DFT results

formula, symmetry, case, theory, remark, result, experiment
Al2CaAs2, R-3m, -, HSE06 hybrid DFT, -, calculated smallest direct gap 1.624 eV; hole mass (harmonic mean over directions) 0.191 m_e, -
ZnCd5SeS3Te2, Cm, -, DFT (PBEsol), -, bulk modulus 53 GPa, -
Rh5Nb, Cmmm, -, HSE06 hybrid DFT, -, formation energy -0.48 eV per atom, -
Pt9TiHf2, P-3m1, -1.5% biaxial strain in the (0001) plane, PET-OMAD-S (machine-learned potential), -, volume 15.2 Å³ per atom, -
CsVP2, Fd-3m, -, r2SCAN meta-GGA, -, volume 32.4 Å³ per atom, -
L12 NiPt3, -, -, MEAM (force field), without LO-TO splitting, highest zone-center phonon frequency 211 cm⁻¹, -
InAl5P6, P3m1, -, TPSSh, -, calculated smallest direct gap 2.481 eV, -
Al2Ru3W, P4/mmm, "+2% biaxial strain in the (100) plane, other dimensions held", PET-OMat-S (machine-learned potential), -, "mean in-plane stress, positive in tension 9.050 GPa", -
Sc2Sr2O5, C2/m, -, r2SCAN meta-GGA, -, volume 14.0 Å³ per atom, -
Cu2NiAg, Pmm2, -, DFT (PBEsol), -, lowest optical phonon at the zone centre (negative if imaginary) 121.7 cm⁻¹; electron-phonon coupling constant λ 0.093; electrons' mean free path at 300 K 32.22 nm, -
silicon diselenide, I-42d, -, PET-MAD-S 1.6 (machine-learned potential), -, mean lattice thermal conductivity at 300 K 6.564 W/(m K); lattice thermal conductivity across the c axis at 300 K 5.934 W/(m K); lattice thermal conductivity along the c axis at 300 K 7.825 W/(m K); mean lattice thermal conductivity at 300 K with a single isotope of each element 6.878 W/(m K), -
Sn2GePb5, Cmm2, "+3% biaxial strain in the (001) plane, other dimensions held", PET-OMAD-S (machine-learned potential), -, "energy relative to the unstrained cell 14.19 meV/atom; mean in-plane stress, positive in tension 1.885 GPa", -
Sn3Ge3Si4, R3m, -, PET-OMat-S (machine-learned potential), -, formation energy 0.12 eV per atom, -
scandium aluminate, Pm-3m, -, evGW@r2SCAN, -, calculated band gap 3.97 eV, -
SnZnCu2S2Te2, Fmm2, at 8 GPa, r2SCAN meta-GGA, -, calculated band gap 0.00 eV, -
BaNa4As2, R-3m, -, vdW-DF-cx, without LO-TO splitting, highest zone-center phonon frequency 230 cm⁻¹, -
magnesite (magnesium carbonate), R-3c, -3% uniaxial strain along [1-100], PET-OMat-S+D3(BJ) (machine-learned potential), -, mean lattice thermal conductivity at 300 K 17.93 W/(m K); lattice thermal conductivity across the c axis at 300 K 17.94 W/(m K); lattice thermal conductivity along the c axis at 300 K 17.91 W/(m K); mean lattice thermal conductivity at 300 K with a single isotope of each element 18.29 W/(m K), "unstrained MgCO3 (magnesite, R-3c): thermal conductivity = 5.84 W/(m K) (293 K), thermal conductivity = 5.83 W/(m K) (polycrystal, 298 K, average over crystal orientations), thermal conductivity = 5.83 W/(m K) (polycrystal, 298 K)"
Zn3HgS3Te, P3m1, -, PET-OMAD-S+D3(BJ) (machine-learned potential), -, volume 21.6 Å³ per atom, -
PtBaAs2O8, C2/m, -, SevenNet-l3i5+D3(BJ) (machine-learned potential), -, volume 14.7 Å³ per atom, -
Sb2S2Se, R-3m, at 3 GPa, rVV10, -, lowest optical phonon at the zone centre (negative if imaginary) 58.08 cm⁻¹, -
Mg3Cd4Se2Te5, R3m, -, AM05, doubtful: it includes the strain energy of another functional's geometry, formation energy -0.64 eV per atom, -
Sr2CaO2ClBr, I4mm, -, PBEsol+D3, -, volume 20.3 Å³ per atom, -
Ca9Te2Se, C2/m, -, MACE-MPA-0 (machine-learned potential), -, bulk modulus 21 GPa, -
ZnHgSnGeP4, I-4, -, DFT (PBEsol), -, volume 22.2 Å³ per atom, -
LaMgNO, Pmc21, -, DFT (PBEsol), doubtful, mean electronic relative permittivity 5.776; long-wavelength refractive index (mean over directions) 2.403, -
Al2GaN3, Cmc21, -, G0W0+BSE, -, refractive index at 589 nm with excitons 2.175, "Al2GaN3 (alloy, P63mc): refractive index = 2.174 (film, in the basal plane, prism coupling at 632.8 nm)"
TaHfC2, P4/mmm, -, DFT-LDA, -, density of states within about 0.2 eV of the Fermi level 0.263 states/eV per atom; mean Fermi velocity 8.023 10⁵ m/s, -
CdPtW, P4/nmm, -, DFT (PBEsol), -, formation energy -0.17 eV per atom, -
Co2SrO3, Cmmm, -, HSE06 hybrid DFT, doubtful: the cell isn't fully relaxed, net magnetic moment 1.00 μB per atom, -
AlGa2InAs4, R3m, -, r2SCAN meta-GGA, -, volume 24.2 Å³ per atom, -
ZnPd3, Pm-3m, -1.5% biaxial strain in the (001) plane, r2SCAN-L, -, "density of states within about 0.2 eV of the Fermi level 1.051 states/eV per atom; mean Fermi velocity 3.458 10⁵ m/s; energy relative to the unstrained cell 1.503 meV/atom; mean in-plane stress, positive in tension -1.488 GPa", -
Hg4SSeTe2, I-42m, +1.2% uniaxial strain along [110], optB88-vdW, -, volume 32.5 Å³ per atom, -